First-principles data

When TaMo2 (Cmmm) (on the lattice of TaNb2) is calculated with PBEsol, the electronic DOS in a window of about ±0.2 eV centered on the Fermi energy is 0.536 states/eV per atom.
We ran HSE12s on trigonal Sn2GeSeTe2 (#156) (-3% biaxial (0001) strain at constant perpendicular cell length) (remark: doubtful: the gap is so narrow that the bands may be crossed or inverted) and found that its computed minimum direct band gap is 0.386 eV.
When monoclinic Ta2W6Cr3 (#12) is calculated with PET-OMat-S (machine-learned potential), the V/N is 15.4 Å^3/atom.
When trigonal In3As2Sb (#164) is calculated with PET-OMat-S (machine-learned potential), the V/N is 25.5 Å^3/atom.
When rhombohedral WV3Ta2 (#166) ((11-20) plane strained biaxially by +2%) is calculated with r²SCAN, the total energy per atom referenced to zero strain is 12.85 meV atom⁻¹ and the average in-plane normal stress (+ tensile, − compressive) is 6.429 GPa.
When stannite Cu2HgGeS4 (I-42m) (+2% uniaxial strain along [100]) is calculated with HSE06, the cell length c is 10.52 angstrom, the ρ_calc is 5.414 g/cm³, the average distance from each atom to its closest neighbor is 2.306 angstrom, the minimum first-shell coordination distance d_min of Cu is 2.331 angstrom, the maximum first-shell bond length around copper is 2.334 angstrom and the average transverse strain is -0.779 %. In the lab, unstrained Cu2HgGeS4 (I-42m) shows a = 5.487, c = 10.542 Å (diffraction). In the lab, unstrained Cu2HgGeS4 (stannite, I-42m) shows a density of 5.53 g/cm³ (300 K, X-ray).
When tetragonal NiHf4Sb (#124) is calculated with r²SCAN, the heat of formation is -0.36 eV per atom.
We ran PBEsol on monoclinic LiKCsSb (#11) and found that its hole effective mass (harmonic mean over directions) is 1.629 m₀, its modulus of rigidity (Hill average) is 7.22 GPa, its Young's modulus (Voigt–Reuss–Hill average) is 18.45 GPa, its Poisson's ratio (Voigt–Reuss–Hill average) is 0.277 and its polycrystalline longitudinal elastic wave velocity vl is 2.657 km s⁻¹.
We ran DD-RSH-CAM on orthorhombic GaY3O6 (#36) (2.5 GPa) and found that its photon energy at which the absorption coefficient reaches 10 μm⁻¹ is 7.539 eV, its reflectance R at λ = 589 nm is 8.686 %, its n(589 nm) is 1.836, its optical extinction coefficient at a wavelength of 589 nm is 0.000, its n(193 nm) is 2.095 and its optical extinction coefficient at a wavelength of 193 nm is 0.000.
When tetragonal Pb2ZnBeAs4 (#121) is calculated with PBEsol, the electronic DOS in a window of about ±0.2 eV centered on the Fermi energy is 0.085 states/eV per atom.
We ran r²SCAN on Ga3B3As4Bi2 (P3m1) (+3% uniaxial strain along [11-20]) and found that its computed energy gap is 0.00 eV.
When monoclinic Au8Fe2Nb (#12) is calculated with PBEsol, the heat of formation is 0.04 eV per atom.
We ran PBEsol on tetragonal Pt2MnZr (#123) (in the unit cell of ZrMnRh2) and found that its electronic DOS in a window of about ±0.4 eV centered on the Fermi energy is 0.908 states/eV per atom and its maximum local spin moment is 3.050 Bohr magnetons.
We ran PBEsol on hexagonal Co6UGe6 (#191) (uniaxial strain ∥ [11-20]: +1.6%) (remark: doubtful) and found that its electronic DOS in a window of about ±0.4 eV centered on the Fermi energy is 1.006 states/eV per atom.
When triclinic K2H4CoS2O10 (#2) is calculated with LDA+U, the V/N is 10.7 Å^3/atom.
When rhombohedral Ga3Ru4Mg (#166) (in the unit cell of MgCo4Ga3) is calculated with r²SCAN, the average distance from each atom to its closest neighbor is 2.453 angstrom and the mean radius of the first coordination shell around the ruthenium site is 2.580 angstrom.
When cubic CuPt4U (#216) is calculated with PET-OMat-S (machine-learned potential), the polycrystalline longitudinal elastic wave velocity vl is 4.182 km s⁻¹, the transverse elastic wave velocity in the polycrystal is 2.253 km s⁻¹ and the elastic-constant Debye temperature TD is 288.5 K.
When tetragonal Hg4PbS5 (#139) (0.5 GPa) is calculated with PBEsol, the V/N is 21.3 Å^3/atom.
We ran r²SCAN on hexagonal Ba3As2N (#189) and found that its electron effective mass is 0.28 m₀.
When monoclinic Ga2AlIn2P4As (#8) (uniaxial strain ∥ [100]: +1.2%) is calculated with HSE06, the maximum first-shell bond length around indium is 2.622 angstrom and the average transverse strain is -0.281 %.
When monoclinic C6H8As2 (#14) is calculated with r2SCAN+D4, the hole effective mass (harmonic mean over directions) is 0.474 m₀.
When rhombohedral Al5Ga2P7 (#160) is calculated with PET-OMAD-S (machine-learned potential), the V/N is 20.4 Å^3/atom.
We ran r2SCAN+D3(BJ) on trigonal Sn3V2Se10 (#164) (8 GPa) and found that its lattice parameter a is 3.605 angstrom, its cell length c is 27.55 angstrom, its ρ_calc is 6.682 g/cm³, its average distance from each atom to its closest neighbor is 2.580 angstrom, its minimum first-shell coordination distance d_min of V is 2.501 angstrom and its maximum first-shell bond length around vanadium is 2.501 angstrom.
We ran mBEEF on orthorhombic Ru3FeCa2Si2P2 (#46) (remark: doubtful: it includes the strain energy of another functional's geometry) and found that its energy relative to the C2 ordering is -3.952 meV atom⁻¹.